Computed values

Crystal	Space group	System	Theory	Computed band gap [eV]	measured
monoclinic Al₅As₆Ga₂InSb₂	Pm, #6	-1% uniaxial deformation along [010]	r2SCAN+rVV10	1.01	-
laffittite (AgAsHgS₃)	-	under biaxial strain of -3% in the (001) plane	HSE06@PBE	2.12	unstrained AgAsHgS3 (Cc): band gap = 1.9 eV (powder)
rhombohedral As₆In₇Sb	R3m, #160	-	HSE06+D4	0.00	-
hexagonal AgAuBa₂Bi₂	P6̄m2, #187	-3% strain along the [0001] axis, no transverse cell relaxation	PW91	0.00	-
monoclinic BeLi₂O₄Si	Pc, #7	+2.25% strain along the [010] axis, no transverse cell relaxation	rSCAN	6.62	-
PtCu	I41/amd	-	PBE	0.00	-
monoclinic NbTe₄W	Cm, #8	-	LDA	0.00	-
orthorhombic BiLiO₆Ti₂	Pmm2, #25	-	PBE	2.66	-
trigonal CdMgS₄Zn₂	P3m1, #156	-	PBE0@PBE	3.31	-
CuAu-ordered AlGaN₂	-	-	revPBE+D3(BJ)	2.74	-
Mg6SeTe5	P3m1	+3.6% shear strain between [1-100] and [0001]	HSEsol	2.69	-
BaMoO2S	P4/mmm	-	r²SCAN	0.00	-
rhombohedral AlAsInP	R3m, #160	under biaxial strain of -1.5% in the (0001) plane	PBE0@PBE	2.10	-
cubic O₃SrTi	-	-	PBEsol+U	2.23	band gap = 3.2 eV (298 K)
Ti2SiGeN4O2	P1	+0.5% biaxial strain in the (001) plane	PBE	2.48	-
hexagonal NbReSi	P6̄2m, #189	-	revPBE+SOC	0.00	NbReSi (Ima2): band gap = 0 eV (a metal, no gap)
InGaS2	P-6m2	-	r2SCAN+D3(BJ)	1.45	-
orthorhombic Au₂O₃	Fdd2, #43	at p = 4 GPa	PBE	0.86	-
Hg4SnGeSe8	C2	+3.6% uniaxial strain along [010], other dimensions held	HSE06@PBE	0.99	-
zinc-blende GaSb	-	+1.6% strain along the [001] axis, no transverse cell relaxation	r²SCAN	0.23	unstrained GaSb (zincblende, F-43m): band gap = 0.67 eV (300 K)
In6AlP7	I-4m2	-	LDA	0.86	-
monoclinic AgCdIrSn	P2₁, #4	(100) in-plane biaxial strain of +1.6%, no out-of-plane cell relaxation	PBE	0.00	-
MgZnO2	P3m1	-	GW (G0W0 from PBE)	3.24	MgZnO2 (alloy, P63mc): band gap = 4.5 eV (film)
hexagonal HfN₂Ti	P6̄m2, #187	[112̄0]–[11̄00] shear strain: +0.75%	r²SCAN	0.00	-
AgCuAl	C2/m	-1.5% biaxial strain in the (001) plane	r2SCAN+rVV10	0.00	-
orthorhombic MgSe₂Zn	Pmc2₁, #26	-	HSE06@PBE	2.72	-
Ta2Nb2AsP3	Pmm2	-1.2% uniaxial strain along [100]	PBEsol	0.00	-
rutile O₂Ti	-	+3% uniaxial deformation along [110]	GW (G0W0 from PBE)	3.26	unstrained O2Ti (rutile, P42/mnm): band gap = 3.1 eV (bulk)
monoclinic IrNi₃Si₄	Pm, #6	-	RPBE	0.00	-
orthorhombic NbSi₈Ti₄Zr₃	Pmm2, #25	under biaxial strain of +0.8% in the (001) plane	PBEsol	0.00	-
tetragonal O₆SnSr₂Zr	I4/m, #87	under biaxial strain of +2.25% in the (001) plane	PBE0@PBE	6.48	-
monoclinic AlCoNb₂S₂	Pm, #6	-	r²SCAN	0.00	-